Computed values

I4KNaTl2 in P2/m, uniaxial [100] strain of +3%
functional: DFT (PBEsol)
frequency of the lowest Γ-point optical mode (negative values denote imaginary frequencies): 20.77 cm^-1
mean high-frequency relative permittivity: 4.372
n_avg (long-wavelength limit, mean over directions): 2.091

Ga3NPSb in P3m1, sheared by +1.5% between the [0001] and [11-20] axes
functional: HSE06 hybrid DFT
computed energy gap: 0.00 eV

AuO2Y2 in I4/mmm
functional: r2SCAN meta-GGA
density of electronic states g(E) within roughly 0.2 eV on either side of the Fermi level: 0.175 states/eV per atom
direction-averaged Drude plasma frequency: 4.188 eV
in-plane Drude plasma frequency: 5.118 eV
ħω_p,c: 0.474 eV
ρ × λ (directional average): 23.34 10⁻¹⁶ Ω m²
product of resistivity and electron mean free path in the ab plane: 15.62 10⁻¹⁶ Ω m²

AgAuCs2Te2 in P-6m2, uniaxial [0001] strain of +0.5%
functional: PET-OMat-S+D3(BJ) (machine-learned potential)
remark: without LO-TO splitting
ω_max(Γ): 142 cm^-1

zinc metavanadate in Amm2, under 4 GPa
functional: MACE-MPA-0 (machine-learned potential)
cell volume per atom: 14.9 Å³/atom
lab value: ZnV2O6 (C2) at ambient pressure: volume = 11.07 Å³/atom (diffraction)

Be4HgSe4Te in Imm2
functional: PET-OMAD-S (machine-learned potential)
remark: without LO-TO splitting
ω_max(Γ): 555 cm^-1

Se4Si3 in Pbam, +1.6% uniaxial deformation along [010], cell otherwise fixed
functional: HSE06 hybrid DFT
computed energy gap: 0.00 eV

HgP2 in Pna21
functional: PET-OMat-S+D3(BJ) (machine-learned potential)
frequency of the lowest Γ-point optical mode (negative values denote imaginary frequencies): 39.11 cm^-1
directionally averaged lattice thermal conductivity κ_L at 300 K: 1.266 W m-1 K-1
Tr(κ_L)/3 at 300 K with zero isotopic mass variance: 1.269 W m-1 K-1

Ag2AuIn in P4/mmm
functional: rSCAN
remark: doubtful
average Fermi velocity: 10.18 10⁵ m/s

F6PdZn in R-3
functional: DFT (PBEsol)
frequency of the lowest Γ-point optical mode (negative values denote imaginary frequencies): 132.2 cm^-1
directionally averaged lattice thermal conductivity κ_L at 300 K: 6.056 W m-1 K-1
κ_L perpendicular to c at 300 K: 5.251 W m-1 K-1
c-axis phonon thermal conductivity κ_ph at T = 300 K: 7.666 W m-1 K-1
Tr(κ_L)/3 at 300 K with zero isotopic mass variance: 6.090 W m-1 K-1

Rb2ScSe4Y in P2/m, uniaxial [001] strain of +2.4%
functional: DFT (PBEsol)
cell volume per atom: 28.5 Å³/atom

AlHfNiZn in F-43m
functional: TPSS
formation energy from the elements: -0.42 eV per atom

C49-titanium disilicide, uniaxial [001] strain of +4.5%
functional: HSE06 hybrid DFT
computed energy gap: 0.00 eV
lab value: unstrained TiSi2 (C49, Cmcm): band gap = 0 eV (metallic, no gap)

LaPPd in F-43m
functional: AM05
elastic constant C44: 0.35 GPa
Poisson's ratio ν_H in the Hill approximation: 0.463

KNbTe2 in P63/mmc
functional: DFT (PBEsol)
frequency of the lowest Γ-point optical mode (negative values denote imaginary frequencies): 30.38 cm^-1

PdPtS8Sn2 in P-1
functional: r²SCAN+D3(BJ)
cell volume per atom: 20.7 Å³/atom

Sc3GaN4 in Cmmm
functional: PET-OMAD-S (machine-learned potential)
formation energy from the elements: -1.58 eV per atom

GeSi2 in P3m1
functional: MS1
cell volume per atom: 20.9 Å³/atom

GaInN5ScY2 in Cm
functional: r2SCAN meta-GGA
effective mass of electrons: 0.34 m_e

Mg2ScSn in P4/mmm, under 4 GPa
functional: r2SCAN meta-GGA
a: 4.279 Å
c lattice constant: 4.465 Å
mass density: 4.311 g cm⁻³
mean nearest-neighbour distance: 3.026 Å
shortest Mg–neighbor distance in the first coordination shell: 3.026 Å
longest Mg bond length in the first coordination shell: 3.092 Å

Cu3W in Pm-3m, using the WRu3 cell parameters
functional: AM05
remark: without LO-TO splitting
ω_max(Γ): 143 cm^-1

D022 Pt3Ta in I4/mmm, using the VPt3 cell parameters
functional: MACE-MPA-0 (machine-learned potential)
frequency of the lowest Γ-point optical mode (negative values denote imaginary frequencies): 116.8 cm^-1

lead scandium niobate in P4/mmm
functional: r2SCAN meta-GGA
remark: doubtful
hole effective mass (harmonic mean over directions): 0.497 m_e

CsHgS2Tl in P2/c
functional: HSE06 hybrid DFT
effective mass of electrons: 0.48 m_e

CdPbSn2Te4 in P2/m
functional: r2SCAN meta-GGA
cell volume per atom: 31.9 Å³/atom

Mg3STe3Zn in R3m
functional: TASK
computed energy gap: 3.03 eV

Ti3MoC2As2 in P3m1
functional: PET-OMat-S (machine-learned potential)
Voigt–Reuss–Hill shear modulus: 106.9 GPa
Young's modulus (Voigt–Reuss–Hill average): 267.6 GPa
elastic constant C11: 285.1 GPa
elastic constant C12: 115.3 GPa
elastic constant C13: 126.0 GPa
elastic constant C33: 313.3 GPa

Cu2O3Si in Cmc21, (100) biaxial strain, ε = +1.6%
functional: r²SCAN+D3(BJ)
computed minimum direct band gap: 1.436 eV

La3FeSb in P4mm
functional: DFT (PBEsol)
remark: without LO-TO splitting
ω_max(Γ): 132 cm^-1

GaInO8V2 in C2/m
functional: r2SCAN meta-GGA
remark: without LO-TO splitting
ω_max(Γ): 954 cm^-1

Tm2In in P63/mmc, at 4 GPa
functional: HISS
computed energy gap: 0.00 eV

BaCdPb in P63/mmc
functional: DFT (PBEsol)
cell volume per atom: 33.5 Å³/atom